Computed values

With r²SCAN, we obtain for orthorhombic AsCsHgRu in #59 a net magnetic moment μ of 0.00 μ_B/atom. In experiments on Cu2GeSe3 (Imm2), the band gap is 0.8 eV. With HSE, we obtain for orthorhombic copper germanium selenide a calculated band gap of 0.11 eV. In experiments on NaSnN (P63mc), the volume is 17.44 Å³/atom (220 K, diffraction). With r²SCAN, we obtain for NaSnN in P63mc a V/N of 17.6 Å³ per atom. Experimentally, Cd0.5Ca0.5O (alloy, Fm-3m) has an optical gap of 2.83 eV. Calculations on tetragonal CaCdO2 in #141 (start: r²SCAN) with G0W0@r²SCAN yield a smallest direct energy gap from single-shot GW with r²SCAN orbitals and eigenvalues of 3.76 eV and an offset of the smallest direct gap above the band gap in G0W0 starting from r2SCAN of 0.97 eV. With GGA-PBEsol, we obtain for hexagonal C2TiW in #194 a V/N of 9.9 Å³ per atom. With r²SCAN, we obtain for monoclinic hafnium trisulphide (HfS3) in #11 a Fröhlich polaron coupling constant α_e of conduction-band electrons of 0.81, a binding energy of the large electron polaron of 27.4 meV, a mean longitudinal optical phonon energy ħω_LO of 34 meV, a clamped-ion dielectric constant ε_∞ for polaron modeling of 6.44 and a static relative permittivity ε_s entering the polaron model of 9.6. With HSE, we obtain for orthorhombic BrInSSn in #31 a calculated min. direct gap of 1.47 eV. With GGA-PBEsol, we obtain for tetragonal BaCoGe2Pt in #119 a V/N of 20.2 Å³ per atom. Calculations on trigonal Hf2N2S in #164 with r²SCAN yield a density of 9.73 g/cm³, a decomposition energy ΔE_d (compound minus competing phases) of 15 meV atom⁻¹ and an E_coh per atom of 7.03 eV/atom. Calculations on hexagonal BeLiP in #194 with HSE yield a static relative permittivity of 17.9. Calculations on tetragonal dipotassium hexaiodoplatinate (K2PtI6) in #87 (start: r²SCAN) with derived from G0W0@r²SCAN yield a calculated absolute difference between the G0W0 band gap and 2.3 eV of 0.35 eV. Calculations on tetragonal BrCsORb2 in #123 with G0W0@r²SCAN yield a smallest direct energy gap from single-shot GW with r²SCAN orbitals and eigenvalues of 2.10 eV and an offset of the smallest direct gap above the band gap in G0W0 starting from r2SCAN of 0.00 eV. With r²SCAN, for the best-conducting or the mean polarisation, we obtain for SrSnGe in Cmcm (remark: above a zero of ε1 at 2.67 eV that is too damped to count) a first plasmon energy E_p (best-conducting or mean polarisation) of 12.30 eV. Calculations on chalcopyrite magnesium germanium diarsenide with r²SCAN yield a density of 4.14 g/cm³. With r²SCAN, we obtain for CaSc2TlC in P4/mmm a density of 5.53 g/cm³, an E_coh per atom of 4.43 eV/atom and an electronic DOS g(E_F) of 0.793 per eV per atom. With r²SCAN, we obtain for TlSbTe2 in P63/mmc a net magnetic moment μ of 0.00 μ_B/atom. With r²SCAN, of the electrons alone, at long wavelengths, we obtain for BeTh(BO3)2 in C2/c a refractive index (RI) of 1.854 and a birefringence δ of 0.085. Calculations on TiZnAl in Imma with r²SCAN yield a ΔH_f of -0.37 eV/atom. When RbBF4 (Pnma) is measured, the formation enthalpy is -1880 kJ/mol (298.15 K, National Bureau of Standards critical evaluation of thermochemical measurements). With r²SCAN, we obtain for cubic rubidium fluoroborate (RbBF4) in #216 a ΔH_f of -3.20 eV/atom. Calculations on hexagonal ClHg3S4Sb in #186 with r²SCAN+rVV10 yield a decomposition energy ΔE_d (compound minus competing phases) of 23 meV atom⁻¹. In the lab, ZrV2O7 (cubic, Pa-3) shows a density of 3.0223 g/cm³ (ceramic, 300 K, XRD Rietveld refinement). With r²SCAN, we obtain for ZrV2O7 in P21/c a density of 2.75 g/cm³ and an E_coh per atom of 6.38 eV/atom. Calculations on orthorhombic GeNNaS in #31 with HSE yield a calculated min. direct gap of 1.69 eV. With r²SCAN, we obtain for Ruddlesden–Popper LaLiO4Ti a ΔH_f of -3.31 eV/atom. Calculations on cubic I3Mg3Sb in #221 with HSE yield a calculated min. direct gap of 0.87 eV.